Simulation summary

Formula	Space group	System	Functional	Remark	Volume [Å³ per atom]	expt.
tetragonal BeMnS₂	I-42d	P = 3 GPa	r²SCAN	-	16.9	-
cubic FeRu₇	Fm-3m	-	r²SCAN	-	13.4	-
trigonal La₂S₂Te	P-3m1	-	r²SCANh	-	30.4	-
monoclinic Ga₂Al₃O₈	C2/m	uniaxially strained by -0.5% along [100]	r²SCAN	-	9.7	-
AlB2-type CrB₂	-	under biaxial strain of +1% in the (0001) plane	MACE-MPA-0 (machine-learned potential)	-	7.6	unstrained CrB2 (P6/mmm): volume = 7.82 Å³/atom (diffraction)
rhombohedral Rh	R-3m	P = 1.5 GPa	GFN1-xTB (tight binding)	-	14.2	Rh (Fm-3m) at ambient pressure: volume = 13.75 Å³/atom (diffraction)
trigonal Ga₂NSb	P3m1	P = 15 GPa	GGA-PBEsol	-	15.6	-
tetragonal SnPbSeTe	P4/nmm	under biaxial strain of +0.75% in the (001) plane	r²SCAN+rVV10	-	30.9	-
BaCrSe3	Pm-3m	-	GGA-PBEsol	not the ground state	23.8	-
HfZr3Sb2P2	P3m1	-1.5% biaxial strain in the (10-10) plane	HSE	-	20.5	-
hexagonal BaMgNH	P6₃mc	-	PET-MAD-S 1.6 (machine-learned potential)	-	17.7	-
SrTa2O6	P-31m	+1.2% biaxial strain in the (10-10) plane	MACE-MPA-0+D3(BJ) (machine-learned potential)	-	14.8	unstrained SrTa2O6 (Pnma): volume = 13.12 Å³/atom (diffraction)
GdPd2P2	I4/mmm	-	SevenNet-l3i5 (machine-learned potential)	-	16.9	-
triclinic C₁₄N₂H₆SeS	P1	-	r²SCAN+D4	-	11.5	-
rhombohedral ZnTe	R-3m	-	LDA	-	25.9	ZnTe (F-43m): volume = 28.22 Å³/atom (diffraction)
monoclinic ScNbO₄	C2/c	-	r²SCAN	-	11.0	-